First-principles data

Task: estimate the r2SCAN result for MnVO4 [Pnc2].
Answer: largest atom-resolved magnetic moment 3.02 Bohr magnetons, magnetization 0.81 T, modulus of the electron spin polarization P(E_F) 100 % and energy advantage of parallel spin alignment over the best alternative arrangement 34 meV per magnetic atom

Task: estimate the r2SCAN result for monoclinic LiZnVO4 [#7].
Answer: calculated density 3.44 g/cm3, energy above the lowest-energy combination of other phases 39 meV per atom and cohesive energy (E_coh) 5.01 eV per atom
Experimentally, LiZnVO4 (spinel, Fd-3m) has a density of 4.34 g/cm³ (high-pressure spinel form, X-ray density).

Task: estimate the r²SCAN+U result for Ti8O11 [P1].
Answer: volume per atom 10.9 Å³ per atom

Q: What does r²SCAN+U give for rhombohedral Co3V2O8 [#166]?
A: The net magnetization is 0.69 Bohr magnetons per atom.

Task: estimate the r²SCAN+rVV10 result for orthorhombic Sr2LaInSe4 [#65].
Answer: net magnetization 0.00 Bohr magnetons per atom

Task: estimate the r²SCAN+U+rVV10 result for rhombohedral MnInGaO4 [#160].
Answer: spin-spiral stabilization energy relative to the most stable collinear configuration 10.1 meV per magnetic atom, magnitude of the spin-spiral wave vector q 361 ° per nm, pitch length of the magnetic spiral 10 Å and angular deviation δθ from collinearity for the nearest twisted spin pair in the magnetic spiral 60 deg

Q: What does r2SCAN give for orthorhombic YbMgSn [#62]?
A: The bulk elastic modulus is 47 GPa.

Q: What does r2SCAN give for hexagonal GdHTe [#187]?
A: The volume per atom is 20.1 Å³ per atom.

Task: estimate the HSE06 result for hexagonal Na3VCl6 [#193].
Answer: calculated minimum direct band gap 3.16 eV

Task: estimate the r²SCAN+U result for orthorhombic Mn2(CO3)(SeO3) [#26].
Answer: calculated density 4.25 g/cm3 and energy above the lowest-energy combination of other phases 44 meV per atom

Q: What does HSE06 give for tetragonal InTe [I4/mcm]?
A: The calculated minimum direct band gap is 0.36 eV, the calculated density is 6.08 g/cm3 and the energy above the lowest-energy combination of other phases is 84 meV per atom.
In experiments on it, the band gap is 0.4 eV (tetragonal TlSe-type, 77 K, scanning tunnelling spectroscopy) and the density is 6.29 g/cm³ (tetragonal).

Q: What does r2SCAN give for O3-NaTiS2 [#166]?
A: The formation energy is -1.60 eV per atom.

Task: estimate the r²SCAN+rVV10 result for MgAl2S4 [R-3m].
Answer: formation energy -1.38 eV per atom

Q: What does r²SCAN+rVV10 give for Sr2ZrCl8 [P-1]?
A: The energy above the lowest-energy combination of other phases is 36 meV per atom.

Q: What does r²SCAN+rVV10 give for orthorhombic K2Mn2FeS4 [#72]?
A: The volume per atom is 22.0 Å³ per atom.

Q: What does PBE give for rhombohedral NaCeSe2 [#166]?
A: The calculated density is 4.72 g/cm3, the energy above the lowest-energy combination of other phases is -69 meV per atom and the cohesive energy (E_coh) is 4.32 eV per atom.